First-principles data

Ba2ZrTiO6 (space group Fm-3m, #225) by LDA -> mean atomic volume 13.3 Å3/atom
ordered Mg0.5Zn0.5O (space group R-3m, #166), under biaxial strain of -1.5% in the (0001) plane by PBE -> mean atomic volume 9.7 Å3/atom
cadmium(II) chloride (space group R-3m, #166) by r2SCAN+D3(BJ) -> mean atomic volume 24.8 Å3/atom [experimental value: volume = 24.94 Å³/atom (diffraction)]
ScAlN2 (space group Cm) by LDA -> mean atomic volume 11.2 Å3/atom
ordered ZnS0.75Te0.25 (space group Cm, #8), under biaxial strain of -3% in the (001) plane by SevenNet-0 (machine-learned potential) -> mean atomic volume 21.8 Å3/atom
HgSn3S4 (space group R-3m, #166) by PBE -> mean atomic volume 24.1 Å3/atom
Bi2FeAlO6 (space group R3), +1.2% uniaxial strain along [1-100] by PBE (remark: not the ground state) -> mean atomic volume 12.4 Å3/atom
CoPdNiSi6 (space group Imm2, #44), +0.8% axial strain in the [010] direction by r²SCAN -> mean atomic volume 13.7 Å3/atom
WO3 (space group Pm-3m), -3% biaxial strain in the (110) plane by LDA -> mean atomic volume 12.9 Å3/atom [experimental value: unstrained WO3 (P21/c): volume = 13.24 Å³/atom (diffraction)]
InGaAl2P4 (space group R3m), +0.75% biaxial strain in the (10-10) plane by PBE+D3 -> mean atomic volume 22.4 Å3/atom
ordered Cd0.25Hg0.75Br2 (space group P-42m, #111), under biaxial strain of +2% in the (001) plane by PET-OMAD-S+D3(BJ) (machine-learned potential) -> mean atomic volume 30.4 Å3/atom
Sn2SiGeSe8 (space group P-1), at 1 GPa by PET-OMAD-S (machine-learned potential) -> mean atomic volume 23.7 Å3/atom
Ti8CN7 (space group Cmmm, #65) by GFN1-xTB (tight binding) -> mean atomic volume 9.3 Å3/atom
In3Ga3Al2As8 (space group P3m1, #156), under biaxial strain of -1.2% in the (0001) plane by GFN1-xTB (tight binding) -> mean atomic volume 23.7 Å3/atom
ordered Hf0.5Zr0.5Se2 (space group P-3m1, #164) by LDA -> mean atomic volume 23.4 Å3/atom
GaAlAsSb (space group R3m) by PBEsol -> mean atomic volume 26.0 Å3/atom
TiMo7 (space group P2/m) by EAM (force field) -> mean atomic volume 15.8 Å3/atom
ordered ZnS0.5Se0.5 (space group P-4m2, #115), under biaxial strain of +2.25% in the (001) plane by rVV10 -> mean atomic volume 22.4 Å3/atom
NiInSi (space group I4mm) by PW91 -> mean atomic volume 16.6 Å3/atom
Mg3Hg3Zn2Se8 (space group Cmm2, #35) by PBEsol -> mean atomic volume 26.1 Å3/atom
Ta2Mo2S5Se3 (space group Pm), -0.5% biaxial strain in the (001) plane by PBE+D3(BJ) -> mean atomic volume 18.8 Å3/atom
YAlN2 (space group P-6m2, #187) by r²SCAN -> mean atomic volume 13.9 Å3/atom
gallium antimonide-I by SCAN -> mean atomic volume 28.4 Å3/atom
BaAlGeH (space group P3m1, #156), -1.5% axial strain in the [0001] direction by LDA -> mean atomic volume 19.9 Å3/atom [experimental value: unstrained BaAlGeH (P3m1): volume = 21.32 Å³/atom (300 K, diffraction)]
Zr5TaC4 (space group P3m1) by r²SCAN -> mean atomic volume 15.4 Å3/atom
Na2ZnBr4 (space group Pnma, #62), under biaxial strain of -0.8% in the (001) plane by PBEsol -> mean atomic volume 29.1 Å3/atom [experimental value: unstrained Na2ZnBr4 (Pnma): volume = 29.81 Å³/atom (diffraction)]
ordered Sn0.5Si0.5O2 (space group C2, #5), under biaxial strain of +3% in the (100) plane by SevenNet-l3i5 (machine-learned potential) -> mean atomic volume 20.4 Å3/atom
W2MoS9 (space group Cmmm, #65), pressurized to 3 GPa by PET-OMAD-S (machine-learned potential) -> mean atomic volume 26.0 Å3/atom
CuPt-ordered Ga0.5In0.5Sb by PBE -> mean atomic volume 33.6 Å3/atom
Ti2WC3 (space group I4/mmm, #139) by MACE-MPA-0 (machine-learned potential) -> mean atomic volume 10.2 Å3/atom
TiSi2GeO8 (space group P-1, #2), pressurized to 16 GPa by r²SCAN -> mean atomic volume 8.4 Å3/atom
WMoGeSi3 (space group P4mm, #99), under biaxial strain of +2.4% in the (001) plane by LDA -> mean atomic volume 14.1 Å3/atom